| Compound | Space group | Case | Functional | Remark | Result | measured |
|---|---|---|---|---|---|---|
| PbRb₂Br₂I₂ | I4/mmm, tetragonal | - | HSE06 | - | calculated smallest direct gap 2.750 eV; hole mass (harmonic mean over directions) 0.339 m_e | - |
| MgZnTiO4 | Cm | - | HSE06 | - | calculated smallest direct gap 4.071 eV; median energy of the optical transitions 8.286 eV | - |
| brookite TiO₂ | Pbca, orthorhombic | - | r2SCAN | - | calculated smallest direct gap 2.682 eV | band gap 3.2 eV (brookite, approximate) |
| chrysene (C₁₈H₁₂) | - | - | GW (G0W0 from r2SCAN) | - | calculated smallest direct gap 4.242 eV | optical gap 3.3 eV (20 K, transmission EELS) |
| BiInK₂Cl₆ | R3, rhombohedral | - | DD-r2SCANH | - | calculated smallest direct gap 4.329 eV | - |
| Li3NbS2Se2 | Cmm2 | -1.6% biaxial strain in the (100) plane | HSE06 | - | calculated smallest direct gap 3.756 eV | - |
| SnAg₂S₂Te | Cmc2₁, orthorhombic | uniaxially strained by +1.5% along [100] | SCAN0 | - | calculated smallest direct gap 1.984 eV | - |
| Ti₂Ba₃O₇ | Imm2, orthorhombic | - | r2SCANh | - | calculated smallest direct gap 3.461 eV | - |
| Mg₂PbCl₆ | P3̄1m, trigonal | - | LDA | - | calculated smallest direct gap 4.118 eV | - |
| Mg₃Cd₄S₂Se₅ | R3m, rhombohedral | +2.4% (112̄0) biaxial strain | HSE06 | - | calculated smallest direct gap 1.042 eV; energy relative to the unstrained cell 9.245 meV/atom; mean in-plane stress, positive in tension 2.982 GPa | - |
| rhombohedral GaLaO₃ | - | at a pressure of 3 GPa | HSE06 | - | calculated smallest direct gap 5.819 eV | GaLaO3 (Pnma) at ambient pressure: band gap 4.4 eV |
| C₂₂H₁₇N | C2, monoclinic | at a pressure of 4 GPa | rVV10 | doubtful: the cell isn't fully relaxed | calculated smallest direct gap 2.574 eV | - |
| NiKO₆I | P312, trigonal | - | LC-ωPBE | - | calculated smallest direct gap 8.558 eV | - |
| GaAlLi₂K₄P₄ | I222, orthorhombic | - | HSE06 | - | calculated smallest direct gap 2.615 eV | - |
| C3H6Se | P21/c | - | HSE06+D3(BJ) | - | calculated smallest direct gap 4.587 eV | - |
| W₃Se₄STe | Cm, monoclinic | at a pressure of 1 GPa | GFN1-xTB (tight binding) | - | calculated smallest direct gap 1.381 eV | - |
| Rb5AgO2Te | P4/mmm | - | evGW0@r2SCAN | - | calculated smallest direct gap 2.756 eV | - |
| Fr₂AsOF₅ | I4mm, tetragonal | uniaxially strained by -0.8% along [110] | HSE06 | - | calculated smallest direct gap 5.264 eV | - |
| PtSn₂S₃Se₃ | P3m1, trigonal | at a pressure of 3 GPa | HSE06+D3 | - | calculated smallest direct gap 1.922 eV | - |
| Mg₆Cd₂S₅Te₃ | P3m1, trigonal | +1% (0001) biaxial strain | B3LYP | - | calculated smallest direct gap 1.800 eV | - |
| ordered Hf₀.₅Zr₀.₅O₂ | Cmmm, orthorhombic | - | GLLB-SC | - | calculated smallest direct gap 6.730 eV | - |
| Ga₅H₉ | I4mm, tetragonal | at a pressure of 2 GPa | evGW0@r2SCAN | - | calculated smallest direct gap 4.100 eV; median energy of the optical transitions 7.059 eV | - |
| C₈H₈OSe₂ | P1̄, triclinic | - | LDA | - | calculated smallest direct gap 1.874 eV | - |
| HgInLaS₃ | Cmcm, orthorhombic | uniaxially strained by -1% along [100] | HSE06 | - | calculated smallest direct gap 1.614 eV | - |
| Sc₂Sr₂O₅ | P4/mmm, tetragonal | uniaxially strained by -1% along [100] | HSE06 | - | calculated smallest direct gap 3.502 eV; energy relative to the unstrained cell 0.046 meV/atom; uniaxial stress, positive in tension -0.096 GPa | - |
| C₇H₄BrNO | P2₁, monoclinic | at a pressure of 4 GPa | GW (G0W0 from PBEsol) | - | calculated smallest direct gap 4.481 eV | - |
| Zn₂Sb₂O₇ | C2/m, monoclinic | uniaxially strained by +1.2% along [001] | HSE06 | - | calculated smallest direct gap 3.602 eV; hole mass (harmonic mean over directions) 2.844 m_e; energy relative to the unstrained cell 0.205 meV/atom; uniaxial stress, positive in tension 0.468 GPa | - |
| corundum-type In₂S₃ | - | - | r2SCAN | - | calculated smallest direct gap 1.233 eV | In2S3 (β, I41/amd): smallest direct gap 2.0 eV (300 K, optical) |
| ordered Si₀.₁₂₅Ge₀.₈₇₅ | P4̄m2, tetragonal | - | HSE06 | - | calculated smallest direct gap 1.162 eV | - |
| N | C222₁, orthorhombic | at a pressure of 0.5 GPa | HSE06+D3 | - | calculated smallest direct gap 9.615 eV; median energy of the optical transitions 13.92 eV | N2 (Pa-3): optical gap 8.5 eV (film, 6 K, VUV absorption) |
| KCN | Cc, monoclinic | at a pressure of 0.5 GPa | SOGGA | - | calculated smallest direct gap 5.259 eV | - |
| C12H14N4O6Zn | P-1 | - | rVV10 | - | calculated smallest direct gap 2.456 eV | - |